Calculated properties

With HSE06, we obtain for the Cu<sub>2</sub>HgGeS<sub>3</sub>Te(010) surface (space group Cm) (7.9 Å film) a computed direct band gap of 2.115 eV. Calculations on a (001)-oriented surface of halite (NaCl) (5.6 Å film) with HSE06@PBE yield a computed direct band gap of 6.399 eV. When bulk NaCl (cubic, Fm-3m) is measured, the band gap is 8.8 eV. Calculations on the beta-CsBiS<sub>2</sub>(001) surface (7.2 Å film) with HSE06 yield a computed direct band gap of 2.702 eV. Experimentally, bulk CsBiS2 (β, CsSbS2 type, P21/c) has a band gap of 1.43 eV. With rVV10, we obtain for a 2D sheet of ordered Hf<sub>0.75</sub>Ti<sub>0.25</sub>S<sub>0.75</sub>Se<sub>1.25</sub> (space group Pm) (2 layers) a computed direct band gap of 0.223 eV. Calculations on Ba<sub>2</sub>CdSb<sub>2</sub> (space group Cmc2<sub>1</sub>) with r²SCAN yield a computed direct band gap of 0.813 eV. Calculations on the PbHfO<sub>3</sub>(11-20) surface (space group R-3) (11.0 Å film) with HISS yield a computed direct band gap of 5.012 eV. As measured, bulk PbHfO3 (perovskite, Pbam) has a band gap of 3.4 eV (optical measurement). With r2SCAN+SOC, we obtain for Cs4ZnAs2 (space group R-3m) a computed direct band gap of 1.171 eV. Calculations on the Ca<sub>2</sub>GeP<sub>2</sub>(100) surface (space group Cmc2<sub>1</sub>) (7.6 Å film) with r²SCAN yield a computed direct band gap of 0.845 eV. With HSEsol, we obtain for the (010) surface of Pb5S2Se3 (space group Immm) (12.1 Å film) a computed direct band gap of 1.617 eV. With HSE06+D3(BJ), we obtain for NbOBr<sub>2</sub> (space group P-1) a computed direct band gap of 1.937 eV. With HSE06, we obtain for Cd2HgS3 (space group Cmc21) a computed direct band gap of 1.609 eV. Calculations on a 2D sheet of LaHCl<sub>2</sub> (space group R3m) (3 layers) with HISS+SOC yield a computed direct band gap of 6.422 eV. Calculations on a sheet of InGa5TeSe5 (space group Cm) (1 layer) with HSE12s yield a computed direct band gap of 2.624 eV. Calculations on the cuprite Cu<sub>2</sub>O(311) surface (5.1 Å film) with vdW-DF yield a computed direct band gap of 0.816 eV. Experimentally, bulk Cu2O (Pn-3m) has a band gap of 2.17 eV (0 K, direct). With HSE06+D3, we obtain for a 2D sheet of SnI<sub>2</sub>O<sub>6</sub>F<sub>2</sub> (space group P2<sub>1</sub>) (2 layers) a computed direct band gap of 4.912 eV. Experimentally, bulk SnI2O6F2 (P21) has a band gap of 4.08 eV. With PBEsol, we obtain for the Cs<sub>2</sub>SrZn<sub>2</sub>Se<sub>4</sub>(010) surface (space group C2/m) (4.2 Å film) a computed direct band gap of 1.887 eV.